When Rb$_2$SbCl$_5$ in I4mm, tetragonal is calculated with r²SCAN+rVV10, the atomic volume is 30.8 Å^3/atom.
We ran r2SCAN meta-GGA on AuCs in P6$_3$/mmc, hexagonal and found that its atomic volume is 40.4 Å^3/atom. In the lab, AuCs (Pm-3m) shows a volume of 38.71 Å³/atom (diffraction).
We ran rev-vdW-DF2 on CsBrF in P4/mmm, tetragonal and found that its atomic volume is 29.4 Å^3/atom.
We ran r²SCAN+rVV10 on PbSbO$_2$Br in Cmcm, orthorhombic and found that its atomic volume is 19.6 Å^3/atom.
We ran optB86b-vdW on InBO$_2$ in P2$_1$, monoclinic and found that its atomic volume is 16.2 Å^3/atom.
We ran vdW-DF-cx on BiTeI in P-3m1, trigonal and found that its atomic volume is 37.4 Å^3/atom.
When LaRh2Al in R-3m is calculated with r2SCAN meta-GGA, the atomic volume is 18.1 Å^3/atom.
When BaPaO2N in P4/mbm is calculated with r2SCAN meta-GGA, the atomic volume is 17.1 Å^3/atom.
We ran DFT (PBE) on Bi$_2$Pd$_2$RhLi in P3m1, trigonal and found that its atomic volume is 18.8 Å^3/atom.
When Sr2ZnP2 in Pmmn is calculated with r2SCAN meta-GGA, the atomic volume is 25.3 Å^3/atom.
When BaSm2PdO5 in P4/mbm, tetragonal is calculated with r2SCAN meta-GGA, the atomic volume is 14.6 Å^3/atom. In the lab, it shows a volume of 14.52 Å³/atom (diffraction).
We ran r²SCAN+rVV10 on Ag2BeCl6 in C222 and found that its atomic volume is 22.2 Å^3/atom.
We ran r2SCAN meta-GGA on ZnPtC$_4$N$_4$ in Pccm, orthorhombic and found that its atomic volume is 18.6 Å^3/atom.
When MoYGe in P4/nmm, tetragonal is calculated with r2SCAN meta-GGA, the atomic volume is 19.9 Å^3/atom.
We ran r²SCAN+D4 on PSCl in Cc, monoclinic and found that its atomic volume is 27.4 Å^3/atom.
We ran r2SCAN meta-GGA on BaSn in Cmcm and found that its atomic volume is 40.0 Å^3/atom. Measurements on it find a volume of 38.53 Å³/atom (diffraction).
We ran r2SCAN meta-GGA on Ba2SnS3F2 in Pnma and found that its atomic volume is 24.0 Å^3/atom. In experiments on it, the volume is 23.65 Å³/atom (diffraction).
We ran r²SCAN+rVV10 on Cs$_2$Br$_3$Cl$_3$ in Pmc2$_1$, orthorhombic and found that its atomic volume is 34.6 Å^3/atom.
When Cs$_2$BrCl$_5$ in Pmc2$_1$, orthorhombic is calculated with r²SCAN+rVV10, the atomic volume is 33.4 Å^3/atom.
We ran r²SCAN+rVV10 on SnLiCl$_3$ in R3c, rhombohedral and found that its atomic volume is 24.3 Å^3/atom.
When Ga$_3$Mo$_2$Ti$_3$H in P6$_3$/mcm, hexagonal is calculated with r2SCAN meta-GGA, the atomic volume is 14.4 Å^3/atom.
We ran r2SCAN meta-GGA on NbP$_2$O$_7$ in P-1, triclinic and found that its atomic volume is 15.8 Å^3/atom. Measurements on NbP2O7 (Pa-3) find a volume of 13.20 Å³/atom (diffraction).
When BiBrCl$_2$ in C2/m, monoclinic is calculated with r²SCAN+D4, the atomic volume is 31.6 Å^3/atom.
When HgCs$_2$F$_4$ in I4/mmm, tetragonal is calculated with r2SCAN meta-GGA, the atomic volume is 22.4 Å^3/atom.
When Ti$_6$Cd$_6$TeO$_{20}$ in P1, triclinic is calculated with r2SCAN meta-GGA, the atomic volume is 11.9 Å^3/atom.
When Al$_9$Ir$_3$Pa$_2$ in Cmcm, orthorhombic is calculated with DFT (PBEsol), the atomic volume is 16.5 Å^3/atom.
When BaCo2P2 in I4/mmm is calculated with r2SCAN meta-GGA, the atomic volume is 17.9 Å^3/atom.
We ran DFT (PBEsol) on Al$_4$CoScSi in P4/mmm, tetragonal and found that its atomic volume is 15.3 Å^3/atom.
When Hf7O10F8 in Pc is calculated with HSE06 hybrid DFT, the atomic volume is 13.1 Å^3/atom.
When Al$_3$Zn$_2$Sb$_3$Se$_2$ in C2, monoclinic is calculated with HSE06 hybrid DFT, the atomic volume is 26.8 Å^3/atom.
We ran r²SCAN+rVV10 on Ba3Zr2Te3S4 in I4/mmm and found that its atomic volume is 30.2 Å^3/atom.
When β-FeP4 in C2/c is calculated with r2SCAN meta-GGA, the atomic volume is 14.2 Å^3/atom. Experiment gives it a volume of 14.55 Å³/atom (diffraction).